Computed values

the magnesium zinc oxide Mg2ZnO3 (space group #44) was studied in r2SCAN+rVV10, where its heat of formation equals -2.46 eV per atom.

Within r2SCAN+U, rubidium manganate (space group #62) is found to have a heat of formation of -1.69 eV per atom.

Within r2SCAN, LiSiB (space group #216) is found to have a heat of formation of -0.18 eV per atom.

VMoF6 (space group C2/m) was studied in r2SCAN, where its heat of formation equals -2.96 eV per atom.

Within r2SCAN, intermetallic Fe5Co3 (space group #224) is found to have a heat of formation of -0.12 eV per atom.

Within r2SCAN, intermetallic YNiAl5 (space group #123) is found to have a heat of formation of -0.48 eV per atom.

Within r2SCAN, intermetallic Ca2In (space group #62) is found to have a heat of formation of -0.47 eV per atom.

Within r2SCAN+U, KFeTi3O8 (space group Cm) is found to have a heat of formation of -2.87 eV per atom.

Within r2SCAN, the aluminum zirconium nitride AlZrN2 (space group #123) is found to have a heat of formation of -1.28 eV per atom.

Within MS2, Zr6Os7Ga16 (space group Fm-3m) is found to have a heat of formation of -0.40 eV per atom.

ordered Hf0.5Ti0.5N (space group #123) was studied in r2SCAN, where its heat of formation equals -1.89 eV per atom.

A-site-ordered perovskite LaCu3Cr4O12 was studied in r2SCAN+U, where its heat of formation equals -1.97 eV per atom.

Within r2SCAN, the yttrium cadmium nitride Y3CdN (space group #221) is found to have a heat of formation of -1.00 eV per atom.

Within r2SCAN, ramsdellite manganese dioxide (space group #62) is found to have a heat of formation of -2.00 eV per atom. In the lab, MnO2 (Pnma) shows a formation enthalpy of -520.1 kJ/mol (orthorhombic, 298 K).

Within r2SCAN+rVV10, CdGaSbTe (space group #160) is found to have a heat of formation of -0.32 eV per atom.

Within r2SCAN, D03 triiron aluminide is found to have a heat of formation of -0.14 eV per atom. In the lab, Fe3Al (Fm-3m) shows a formation enthalpy of -78 kJ/mol (assessed experimental data).

the strontium platinum hydride Sr2PtH6 (space group #64) was studied in r2SCAN, where its heat of formation equals -0.67 eV per atom.

HfMoN (space group P4/nmm) was studied in r2SCAN, where its heat of formation equals -1.28 eV per atom.

Within r2SCAN, Na2HfSi2O7 (space group #2) is found to have a heat of formation of -3.03 eV per atom.

Ba3Sb2O8 (space group #166) was studied in r2SCAN, where its heat of formation equals -2.33 eV per atom.

Within r2SCAN, ZnSO4 (space group Pnma) is found to have a heat of formation of -1.57 eV per atom. Measurements on ZnSO4 (Pnma) find a formation enthalpy of -983 kJ/mol (powder, standard thermochemical table).

Sr2Ca2As2O (space group I4/mmm) was studied in r2SCAN, where its heat of formation equals -1.98 eV per atom.

the strontium manganese oxide SrMn4O8 (space group #14) was studied in r2SCAN, where its heat of formation equals -2.29 eV per atom.

Within r2SCAN, intermetallic Co2Al3 (space group #139) is found to have a heat of formation of -0.46 eV per atom.